| Crystal | Space group | Case | Method | Remark | Result | measured |
|---|---|---|---|---|---|---|
| trigonal ordered In0.5Ga0.5As | P3m1 | - | HSE06 | - | calculated electronic band gap 0.4 eV | In0.5Ga0.5As (alloy): band gap 0.8 eV (polycrystal, 100 K, direct, n = 5e16 to 2.5e18 cm-3, photoconductivity) |
| HfNbCu2Si4 | P4mm | - | PET-OMAD-S (machine-learned potential) | - | isotropic shear modulus μ (Hill approximation) 86.12 GPa; Hill Young's modulus E_H 215.6 GPa; c11 233.6 GPa; c12 123.3 GPa; c13 97.76 GPa; c33 205.5 GPa | - |
| monoclinic Ca2CoPt3 intermetallic | C2/m | - | PBEsol | - | V/N 17 Å³ per atom | - |
| cubic TiAu2Cd intermetallic | Fm-3m | - | HSE06 | - | mean density of states in a window of roughly ±0.2 eV centred on E_F 0.423 states/eV per atom; mean Fermi speed 6.140 10⁵ m/s | - |
| SrAu2GeS2Se2 | C2 | - | r2SCAN | - | CBM effective mass 0.34 m_e | - |
| orthorhombic niobium vanadium nitride NbVN2 | Pmc2_1 | - | MS1 | - | mean density of states in a window of roughly ±0.2 eV centred on E_F 0.122 states/eV per atom | - |
| cubic copper zinc oxide Cu3ZnO4 | P-43m | - | r2SCAN | - | V/N 11 Å³ per atom | - |
| tetragonal niobium titanium germanide NbTi3Ge2 | I4mm | - | HSE06 | - | calculated electronic band gap 0.0 eV | - |
| hexagonal Rb2Ga2SiGe | P-6m2 | (0001)-plane biaxial strain: +3% | LDA | - | E_strain 18.62 meV atom⁻¹; average in-plane stress (tensile positive) 3.107 GPa | - |
| trigonal In3Ga3As4P2 | P3m1 | - | PET-MAD-S 1.6 (machine-learned potential) | - | isotropic shear modulus μ (Hill approximation) 33.41 GPa; Hill Young's modulus E_H 84.92 GPa; c11 109.7 GPa; c12 39.09 GPa; c13 32.32 GPa; c33 129.7 GPa | - |
| rhombohedral In3Al2P2As3 | R3m | - | B3LYP | without LO-TO splitting | highest-frequency Γ mode without LO–TO splitting 424 cm⁻¹ | - |
| Zr6AlSn | P4/mmm | - | HSE06 | - | mean density of states in a window of roughly ±0.2 eV centred on E_F 0.621 states/eV per atom | - |
| trigonal Hf2TaSe4Te2 | P3m1 | - | HSE06+D3(BJ) | - | min. optical phonon freq. at Γ (imag. as negative) 24.55 cm⁻¹ | - |
| monoclinic ordered NbAs0.5P0.5 | Pc | +3.6% shear, axes [100] and [010] | r2SCAN+D3(BJ) | - | calculated electronic band gap 0.0 eV | - |
| chalcopyrite CuInTe2 | - | - | HISS+SOC | - | calculated electronic band gap 1.0 eV | band gap 0.95 eV |
| hexagonal MoIr intermetallic | P-6m2 | - | optB88-vdW | - | mean density of states in a window of roughly ±0.2 eV centred on E_F 0.793 states/eV per atom; mean Fermi speed 5.784 10⁵ m/s; intraband plasma frequency ω_p (isotropic average) 7.405 eV; basal-plane Drude plasma energy ħω_p 7.534 eV; ω_p ∥ c 7.139 eV; direction-averaged ρλ 5.769 10⁻¹⁶ Ω m² | - |
| monoclinic Sr2Mg2Ag4AlIn3 | Cm | - | AM05 | - | mean density of states in a window of roughly ±0.4 eV centred on E_F 0.418 states/eV per atom | - |
| monoclinic Ga2STe2 | Cc | - | PBEsol | - | V/N 28 Å³ per atom | - |
| alpha-Ti | P6_3/mmc | +3% shear, axes [11-20] and [1-100] | PET-OMat-S (machine-learned potential) | without LO-TO splitting | highest-frequency Γ mode without LO–TO splitting 218 cm⁻¹ | - |
| Mo6RhCu | Pm-3 | - | MACE-MPA-0 (machine-learned potential) | - | polycrystalline longitudinal elastic wave velocity v_l 6.236 km s⁻¹; transverse acoustic velocity v_T in polycrystalline form 2.891 km s⁻¹; elastic Debye temperature θ_D 391.2 K | - |
| trigonal potassium sodium zinc phosphide KNaZn2P2 | P-3m1 | - | PBEsol | - | CBM effective mass 0.14 m_e | - |
| rhombohedral titanium niobium carbide TiNbC2 | R3m | - | HSE06 | - | min. optical phonon freq. at Γ (imag. as negative) 195.4 cm⁻¹ | - |
| MgZnPbSnSe4 | P2/m | - | PBEsol | - | min. optical phonon freq. at Γ (imag. as negative) 35.91 cm⁻¹ | - |
| ZrIn3 | I4/mmm | -1.2% biaxial strain in the (001) plane | r2SCAN | - | V/N 22 Å³ per atom | - |